rhombohedral Ag$_{8}$TeF$_{6}$ [R-3, #148] by SevenNet-0 (machine-learned potential) -> frequency of the lowest Γ-point optical mode (negative values denote imaginary frequencies) 14.77 cm⁻¹
Ge5Si3 [Pm], +3.6% biaxial strain in the (001) plane by PBEsol -> cell volume per atom 22.8 A^3/atom
tetragonal Sb [I4/mmm, #139] by r²SCAN -> density 7.239 g/cm3, mean bond length between the Sb site and its 12 nearest neighbours 3.454 angstrom [measured: Sb (grey, R-3m): density 6.68 g/cm³ (293 K)]
rhombohedral BaSe$_{2}$O$_{6}$ [R3, #146] by r²SCAN+D3(BJ) (remark: doubtful) -> hole effective mass (harmonic mean over directions) 2.185 m_0
delafossite AgAlO$_{2}$ [R-3m, #166] by evGW0@PBEsol -> calculated energy band gap 2.68 eV [measured: optical gap 3.6 eV (powder, diffuse reflectance)]
trigonal C$_{2}$NbMo$_{3}$ [P-3m1, #164] by PBEsol -> C33 479.8 GPa, C44 133.5 GPa, maximum zone-centre vibrational frequency of the computational cell 687.4 cm⁻¹, excess enthalpy over a mechanical mixture of P-3m1 CMo$_{2}$ and P-3m1 CNb$_{2}$ -29.81 meV atom⁻¹, ν$_{H}$ 0.264, longitudinal sound speed in the polycrystalline material 7.348 km/s
trigonal PdHgS$_{2}$ [P3m1, #156] by LDA (VWN) -> calculated energy band gap 0.00 eV
rhombohedral BeZnSe$_{2}$ [R3m, #160] by PBEsol on HSE06 bands+SOC (remark: doubtful) -> spherically averaged electron mobility μ$_{n}$ (300 K) 165.1 cm2/V·s, electron mobility perpendicular to the c axis at room temperature 152.0 cm2/V·s, μ$_{n}$ (∥ c, T = 300 K) 191.2 cm2/V·s, electron mobility parallel to the applied stress at room temperature 191.2 cm2/V·s, average electron mobility perpendicular to the stress at room temperature 152.0 cm2/V·s, directionally averaged hole mobility at room temperature 126.1 cm2/V·s
tetragonal TaCu$_{2}$Al [P4mm, #99] by LDA (VWN) -> average DOS within approximately ±0.2 eV of the Fermi level 0.389 states/eV per atom, mean magnitude of the group velocity on the Fermi surface 5.656 10⁵ m/s
CaSnTe2 [P4/mmm] by LDA (remark: doubtful: the gap is so narrow that the bands may be inverted) -> hole effective mass (harmonic mean over directions) 0.034 m_0
tetragonal Ti$_{4}$Ru$_{4}$C$_{3}$N [I4mm, #107] by MACE-MPA-0 (machine-learned potential) (remark: without LO-TO splitting) -> highest Γ-point phonon frequency 614 cm⁻¹
tetragonal HfNiSi [P4/nmm, #129] by HISS -> calculated energy band gap 0.00 eV